PBE+D3(BJ) predicts that InGaS2 [P-6m2] (-3% uniaxial strain along [0001]) has a mean transverse strain of 0.390 %.
DFT-HSE06 predicts that BiNiO6V [Cc] has a largest spin moment on one atom of 0.993 μB.
DFT-r2SCAN predicts that a sheet of SnCdS2 (on the lattice of SnCdSe2) has a mean distance to the nearest neighbour of 2.508 Å, a height between the outermost atoms of 3.007 Å and a mean distance from the S site to its 3 nearest neighbours of 2.564 Å.
LAK gives a sheet of HgGeBr5Cl (remark: doubtful) an ionization potential of 7.2 eV.
r2SCAN+SOC predicts that Au2Th [P6/mmm] (at p = 4.5 GPa) has a volume of 22 Å³/atom. Experimentally, Au2Th (P6/mmm) at ambient pressure has a volume of 22.25 Å³/atom (diffraction).
PET-OMat-S (machine-learned potential) gives ordered CuBr0.5I0.5 [R3m] a volume of 26 Å³/atom.
DFT-PBE predicts that CoCu2 [P-3m1] (remark: without LO-TO splitting) has a highest zone-center phonon of 236 cm-1.
LDA (VWN) predicts that Al2NP [R3m] (uniaxial [1-100] strain of +1%) has a calculated band gap of 0.0 eV.